Ag5Cu (Amm2) / r2SCAN / lattice parameter along the a axis: 4.663 angstrom / unit-cell parameter b: 2.884 angstrom / length of lattice vector c: 14.66 angstrom / crystal density: 10.16 g/cm³ / average nearest-neighbor distance: 2.782 angstrom / shortest nearest-neighbor distance: 2.758 angstrom
CsAg3Se2 (C2/m) / HSE06 / lattice parameter along the a axis: 16.91 angstrom / unit-cell parameter b: 4.480 angstrom / length of lattice vector c: 9.285 angstrom / crystal density: 6.299 g/cm³ / average nearest-neighbor distance: 2.800 angstrom / interaxial angle β in the conventional cell: 112.9 deg [experiment: a = 16.742, b = 4.441, c = 9.097 Å (diffraction, on the paper's own axes)]